DFT results

CaV4O5 in I4/m; r²SCAN; average volume per atom 10.5 A^3/atom
Mn(OH)₃·H₂O in Pc, monoclinic; r²SCAN; enthalpy of formation -1.26 eV per atom
ordered Ba₀.₅Ca₀.₅Al₂O₄ in Imm2, orthorhombic; HSE; calculated minimum direct energy gap 6.67 eV
Be2 C2 Ta1 in P3̄m1, trigonal; r²SCAN; enthalpy of formation -0.39 eV per atom
Ca1 Cu1 La1 in P2₁/m, monoclinic; r²SCAN; calculated E_g 0.00 eV
Cu1 Pd2 Sn1 in Fm3̄m, cubic; r²SCAN; average volume per atom 15.4 A^3/atom
Ag3 B1 O3 in R32, rhombohedral; r²SCAN; enthalpy of formation -0.97 eV per atom
AuSbTe in C2/m; r2SCAN+rVV10; crystallographic density D_x 9.56 g/cc; E_hull (compound itself excluded from the hull) -17 meV atom⁻¹; cohesive energy E_c 3.13 eV per atom; density of states at the Fermi level 0.30 per eV per atom
Ca2 P2 Sr1 in P3̄m1, trigonal; r2SCAN+rVV10; enthalpy of formation -1.35 eV per atom
Fe4 Li5 O8 in P1, triclinic; r²SCAN; net magnetic moment μ 0.00 μB/atom
ZrP2 in Pnma; GGA-PBE; enthalpy of formation -1.02 eV per atom
B1 Ta2 in I4/m, tetragonal, no spin; GGA-PBE; average volume per atom 13.7 A^3/atom; vs measured: B1 Ta2 (I4/mcm): volume 13.56 Å³/atom (diffraction)
Cs1 F3 V1 in P6₃/mmc, hexagonal; r2SCAN+U; calculated minimum direct energy gap 3.56 eV
Li4 Pb1 Sb2 in R3̄m, rhombohedral; HSE06 with spin-orbit coupling; offset of the lowest direct bandgap above the fundamental bandgap (HSE06 hybrid functional with spin–orbit interaction) 0.00 eV; SOC-induced band gap narrowing (HSE06) 0.33 eV
CsYW2O8 in P4/nnc; HSE; calculated E_g 5.95 eV
Mn3 Sn1 in Pm3̄m, cubic; r²SCAN; crystallographic density D_x 6.94 g/cc; cohesive energy E_c 3.29 eV per atom; density of states at the Fermi level 0.508 per eV per atom
F6 Fe1 Fr1 in R3̄, rhombohedral; r2SCAN+U; mean Li half-cell voltage on discharge to 1.5 V 3.87 V; Li storage capacity down to 1.5 V 341 mAh/g; relative volume change upon reaction with lithium down to 1.5 V 8 %
GdRu4Si3B in P4/nmm; GGA-PBE; net magnetic moment μ 0.78 μB/atom
β-MnS; r2SCAN+rVV10; net magnetic moment μ 0.00 μB/atom
double perovskite Ba₂InUO₆; r2SCAN+U; modulus of rigidity (G) 68 GPa; elastic modulus (E) 174 GPa
Hf5 Ir2 Mn3 in R3̄m, rhombohedral, element: H; r²SCAN; avg. E_bind of H inserted into the host 0.48 eV
I4 Mn1 O2 Y2 in P4̄m2, tetragonal; r2SCAN+rVV10; net magnetic moment μ 0.00 μB/atom
Ru4Os2Cu3 in P-3m1; GGA-PBE; calculated E_g 0.00 eV
alpha-VO(SO₄) in P4/n, tetragonal; r2SCAN+U; enthalpy of formation -1.91 eV per atom; vs measured: VO(SO4) (phase not stated): formation enthalpy -312.5 kcal/mol (298 K)